Computed values

HSE06 hybrid DFT run on ScGeBiTe4 (R3m), two-dimensional crystal, 1 layer (remark: doubtful: it includes the strain energy of another functional's geometry) finished: enthalpy of formation = -0.58 eV per atom
DFT (PBEsol) run on ZrIrCuAl (F-43m), neutral Ir vacancy, 32-atom cell, from the pure elements finished: defect formation energy = 2.24 eV
r2SCAN meta-GGA run on intermetallic Zr3Ti2Ag (110) surface (P4/mmm), 10.8 Å film finished: surface energy = 1.66 J m⁻²
GW (G0W0@r²SCAN) run on alpha-Cu3V2O8 (P-1), Ta substituting for V, 1 in 4 finished: calculated widest band gap in the vicinity of the Fermi level = 2.652 eV, calculated occupied-unoccupied gap = 2.652 eV; vs measured: undoped Cu3V2O8 (P-1): band gap 2.18 eV (powder, diffuse reflectance)
r2SCAN meta-GGA run on platinum palladium antimonide PtPd3Sb (C2/m), neutral Sb-site vacancy, 30-atom cell finished: DOS near EF (about ±0.4 eV) = 0.732 states/eV per atom
r2SCAN meta-GGA run on yttrium niobium oxide YNbO4 (P2/c), (010) surface plane, 10.8 Å film finished: calculated minimum direct band gap = 3.826 eV; vs measured: bulk YNbO4 (monoclinic fergusonite, C2/c): band gap 4.55 eV (powder, UV-vis diffuse reflectance)
r²SCAN+D3(BJ)-ATM run on potassium sodium thallium oxide KNaTl2O2 (Cm), (010) surface plane, 5.3 Å film finished: calculated minimum direct band gap = 1.026 eV
r2SCAN meta-GGA run on Fr3K2AgSbP (R3m) finished: bulk modulus B = 17 GPa
rMS-RPBEl run on magnesium cadmium selenide MgCdSe2 (P-4m2), As replacing Se, 1 in 16 finished: net spin magnetic moment per cell = 0.999 μ_B, maximum local spin moment = 0.253 μ_B
SOGGA11 run on intermetallic Co3Ag3Cu (R3m), Au replacing Ag (site 2 of 3), 16.7% Au finished: DOS near EF (about ±0.4 eV) = 0.851 states/eV per atom, spin polarization near the Fermi level = -60.84 %, net spin magnetic moment per cell = 9.791 μ_B, maximum local spin moment = 1.689 μ_B
HSE06 hybrid DFT run on intermetallic Nb2V3Fe (10-10) surface (P6_3/mmc), 12.9 Å film finished: DOS near EF (about ±0.2 eV) = 0.742 states/eV per atom
DFT (PBEsol) run on intermetallic CuGaAl (100) surface (P4/nmm), 22.4 Å film finished: surface energy = 1.31 J m⁻²
r2SCAN meta-GGA run on Hf3Ti4TaN8 (R-3m), neutral Ti-on-Hf antisite, 32-atom cell, from the pure elements (remark: doubtful) finished: defect formation energy = -0.21 eV
HSE06 hybrid DFT run on lanthanum selenide LaSe2 (Pma2) finished: calculated widest band gap in the vicinity of the Fermi level = 0.675 eV, calculated occupied-unoccupied gap = 0.675 eV; vs measured: LaSe2 (P21/c): band gap 1.06 eV (film, optical transmission)
HSE06 hybrid DFT run on intermetallic Pt3AgCu8 (001) surface (C2/m), 19.2 Å film finished: calculated band gap = 0.00 eV
EAM (force field) run on Ag5Cu3 (Pmm2) finished: cell volume per atom = 15.5 A^3/atom